| Formula | Symmetry | System | lab value | Method | V/N [Å^3/atom] |
|---|---|---|---|---|---|
| β-gallium(II) sulfide | - | under an applied pressure of 2 GPa | GaS (P63/mmc) at ambient pressure: volume = 21.57 Å³/atom (diffraction) | rev-vdW-DF2 | 20.5 |
| Sn2Pd2AgNi | P3m1, trigonal | - | - | HSE06 hybrid DFT | 16.5 |
| CoTa8 | I4/mmm, tetragonal | -2% (001) biaxial strain | - | DFT (PBEsol) | 16.5 |
| Sc5SiSeS3 | Cm | - | - | HSE06 hybrid DFT | 18.6 |
| MnFe3 | Fm-3m | - | - | MACE-MPA-0 (machine-learned potential) | 11.3 |
| Hg8SeTe7 | Pmm2 | -1.2% biaxial strain in the (001) plane | - | Stillinger-Weber (force field) | 32.7 |
| PdRb2SSe | C2/m, monoclinic | C2/m ordering, 100% unlike pairs | - | DFT (PBEsol) | 27.1 |
| ordered Ga0.25In0.25Al0.5N | C2/m, monoclinic | uniaxial strain ∥ [001]: -0.75% | - | PET-OMat-S (machine-learned potential) | 9.9 |
| In4AgTa5 | P4/mmm, tetragonal | under an applied pressure of 8 GPa | - | r2SCAN meta-GGA | 18.1 |
| In3AlSbP2As | Ima2 | -1% biaxial strain in the (001) plane | - | HSE06 hybrid DFT | 26.8 |
| Mo3Cr4 | C2/m, monoclinic | - | - | PET-OMat-S (machine-learned potential) | 13.5 |
| zinc silicate-II | - | uniaxial strain ∥ [001]: -1% | unstrained Zn2SiO4 (R-3): volume = 12.42 Å³/atom (diffraction) | PET-MAD-S 1.6 (machine-learned potential) | 11.3 |